First-principles data

As2 Ga1 In4 P3 (No. 160), +2.4% equibiaxial strain in (0001) by DFT (PBEsol) → strain normal to the (0001) plane -1.372 %
LaNiGa2 (Cmmm), at 12 GPa by DFT (PBEsol) → lattice constant a 4.058 Å, lattice constant b 16.97 Å, lattice constant c 4.014 Å, density 8.097 g/cm³, mean distance to the nearest neighbour 2.523 Å, shortest distance from La to its first shell of neighbours 3.078 Å
Nb1 O5 Ta1 (No. 1), P1 site ordering, fraction of unlike pairs = 67% by optB88-vdW → formation energy -3.11 eV per atom
Ba2 Ga1 O6 Ta1 (No. 123), -1.2% equibiaxial strain in (100) by r2SCAN meta-GGA (remark: without LO-TO splitting) → highest zone-center phonon 732 cm⁻¹
Ba1 Fe2 La1 O5 (No. 51) by r2SCAN meta-GGA → magnetic moment 0.07 μB per atom
ordered Mg0.5Zn0.5O (No. 166), +1% equibiaxial strain in (0001) by CHGNet 0.3.0 (machine-learned potential) → energy relative to the unstrained cell 1.783 meV/atom, mean in-plane stress, positive in tension 2.798 GPa
Ga1 P1 by DFT (PBE) (remark: without LO-TO splitting) → highest zone-center phonon 345 cm⁻¹; vs measured: highest zone-centre phonon 365 cm⁻¹ (zincblende, quoted experimental phonon frequency)
N3 Ta1 Ti1 V1 (No. 44) by DFT (PBEsol) → density of states within about 0.2 eV of the Fermi level 0.562 states/eV per atom
Al2 Mg1 O6 Zr1 (No. 155) by DFT (PBEsol) → volume 9.4 Å³ per atom
Cd1 Hg1 S1 Se1 (No. 156) by r2SCAN meta-GGA (remark: doubtful: the gap is so narrow that the bands may be inverted) → hole mass (harmonic mean over directions) 0.090 m_e
Cs1 F4 Li1 Zn1 (No. 123), at 2 GPa by HSE06@PBE → computed band gap 6.38 eV
Cu2 Mg1 Mn3 O8 (No. 166) by rSCAN → magnetic moment 0.64 μB per atom; vs measured: CuMg0.5Mn1.5O4 (alloy, spinel, Fd-3m): saturation moment per atom 0.399 μB (4.2 K, treated at 900 C in O2, furnace cooled)
S1 Sn1, 2D form, +1.5% equibiaxial in-plane strain by DFT-LDA → energy relative to the unstrained cell 2.895 meV/atom, mean in-plane stress, positive in tension 0.775 N/m
Cd1 Hg1 Se1 Te1 (No. 160) by DFT (PBE) (remark: doubtful) → elastic constant C44 11.59 GPa, Poisson's ratio (Hill average) 0.350, longitudinal speed of sound in a polycrystal 2.921 km/s, transverse speed of sound in a polycrystal 1.404 km/s, elastic Debye temperature 145.8 K
cubic PbHfO3 by LAK → computed smallest direct gap 3.111 eV; vs measured: PbHfO3 (perovskite, Pbam): band gap 3.4 eV (optical measurement)
C2 Ge1 Si2 (No. 160), +0.8% equibiaxial strain in (0001) by DFT (PBEsol) → density of states within about 0.2 eV of the Fermi level 0.126 states/eV per atom, energy relative to the unstrained cell 1.567 meV/atom, mean in-plane stress, positive in tension 2.315 GPa
PdAgAl4 (P4/mmm) by PET-OMat-S (machine-learned potential) → bulk modulus 89 GPa
Ag1 Al1 Pt1 Ru2 (No. 107), +4.5% [110] uniaxial strain by BLYP → density of states within about 0.2 eV of the Fermi level 1.071 states/eV per atom
CuPt-ordered In0.5Ga0.5P (No. 160) by r2SCAN meta-GGA → bulk modulus 76 GPa
F6 N1 Na1 (No. 225) by DFT (PBEsol) → electron effective mass 1.39 electron masses
C1 Pb1 Si1 Sn1 (No. 8), at 0.5 GPa by DFT (PBEsol) (remark: doubtful: the cells may differ in a second way, such as a distortion that only some of them made, so their differences needn't come from the stated change) → lattice constant a 26.76 Å, lattice constant c 5.736 Å, density 7.523 g/cm³, change in volume -2.397 %
PtPd2NiGe4 (Pm), -0.5% biaxial strain in the (001) plane by DFT (PBE) → density of states within about 0.2 eV of the Fermi level 0.326 states/eV per atom, energy relative to the unstrained cell 0.442 meV/atom, mean in-plane stress, positive in tension -0.900 GPa
Bi1 S3 Sb1 (No. 8) by r2SCAN+D3(BJ) → density 5.623 g/cm³, mean distance to the nearest neighbour 2.702 Å, lattice constant a 18.80 Å, lattice constant b 3.946 Å, lattice constant c 13.06 Å, β of the conventional cell 128.6 °
Fe1 Te1 (No. 194) by DFT (PBE) (remark: not the ground state; doubtful) → volume 19.7 Å³ per atom; vs measured: volume 17.67 Å³/atom (diffraction)